Computed values

* chalcopyrite CuSe2Tl: vdW-DF3-opt2 a 5.908 Å, cell length c 11.906 Å [observed: a = 5.83, c = 11.6 Å (chalcopyrite, 298 K)]
* hexagonal close-packed Os: B3LYP a 2.767 Å, cell length c 4.336 Å [observed: a = 2.74, c = 4.32 Å (hcp, 298 K)]
* β-Na2S2 [P6_3/mmc]: LDA a 4.367 Å, cell length c 9.859 Å [observed: a = 4.494, c = 10.228 Å (X-ray rotation and powder photographs)]
* rutile IrO2: vdW-DF2 a 4.626 Å, cell length c 3.255 Å [observed: a = 4.49, c = 3.14 Å (rutile)]
* cubic O2Th: revTPSS a 5.595 Å [observed: a = 5.599 Å (fluorite, powder, 293 K, X-ray diffraction)]
* Ba3Bi2TeO9 [P-3c1]: MS2 a 6.199 Å, cell length c 14.793 Å [observed: a = 6.183, c = 14.864 Å (diffraction)]
* O12P3RbTi2 [R-3c]: r²SCAN a 8.331 Å, cell length c 23.647 Å [observed: a = 8.35, c = 23.43 Å (rhombohedral)]
* 1T-PdTe2: PBE+D3 a 4.050 Å, cell length c 5.037 Å [observed: a = 4.037, c = 5.126 Å (Cd(OH)2 type, 293 K, X-ray powder diffraction)]
* Cs2CuNbSe4 [Fddd]: LDA a 5.656 Å, unit cell dimension b 14.116 Å, cell length c 24.488 Å [observed: a = 5.804, b = 14.486, c = 25.418 Å (293 K, diffraction, on the paper's own axes)]
* scheelite-type BaMoO4: PBE+D3 a 5.614 Å, cell length c 12.783 Å [observed: a = 5.585, c = 12.829 Å (powder XRD)]
* B4K2O7 [P-1]: rev-vdW-DF2 a 6.502 Å, unit cell dimension b 9.576 Å, cell length c 10.416 Å, unit cell angle ∠(b, c) 89.42 °, β 77.24 °, γ 78.74 °
* jeppeite (K2O13Ti6): MS2 a 15.639 Å, unit cell dimension b 3.792 Å, cell length c 9.120 Å, β 99.74 °
* L10 MnPt: revTPSS a 2.773 Å, cell length c 3.675 Å [observed: a = 2.726, c = 3.712 Å (diffraction)]
* zinc-blende GaP [F-43m]: HSE06 a 5.467 Å [observed: a = 5.45 Å (zincblende, table headed low temperature)]
* B6Ca10Ge16O51 [Pba2]: r2SCAN0 a 15.035 Å, unit cell dimension b 26.240 Å, cell length c 4.693 Å
* GeO3Sr [Pm-3m]: PBE0 a 3.796 Å
* Ba4Ga4Se12Sn [P-42_1c]: optB86b-vdW a 13.705 Å, cell length c 6.471 Å [observed: a = 13.607, c = 6.51 Å (153 K, diffraction)]
* CaC2-type KO2: vdW-DF3-opt2 a 3.845 Å, cell length c 6.621 Å [observed: a = 4.033, c = 6.699 Å (tetragonal)]
* YAlO3 [Pnma]: r2SCAN0 a 5.295 Å, unit cell dimension b 7.332 Å, cell length c 5.152 Å [observed: a = 3.68 Å (perovskite, pseudocubic one-formula cell, on the paper's own axes)]
* Ca(OH)2 [P-3m1]: vdW-DF3-opt2 a 3.572 Å, cell length c 4.795 Å [observed: a = 3.586, c = 4.88 Å (Cd(OH)2 type, 133 K, neutron diffraction)]
* olivine LiNiO4P: r2SCANh a 9.991 Å, unit cell dimension b 5.831 Å, cell length c 4.661 Å [observed: a = 10.02 Å (olivine, orthorhombic Pnma, Pnma setting, on the paper's own axes)]
* La2O6S [C2/c]: rev-vdW-DF2 a 14.377 Å, unit cell dimension b 4.283 Å, cell length c 8.378 Å, β 107.07 ° [observed: a = 14.349, b = 4.285, c = 8.386 Å (powder, neutron and X-ray diffraction, on the paper's own axes)]
* Cl3CsIn [I4/m]: revPBE a 8.052 Å, cell length c 11.518 Å
* catangasite (Ca3Ga3O14Si2Ta): RPBE a 8.316 Å, cell length c 5.070 Å [observed: a = 8.112, c = 4.986 Å (diffraction)]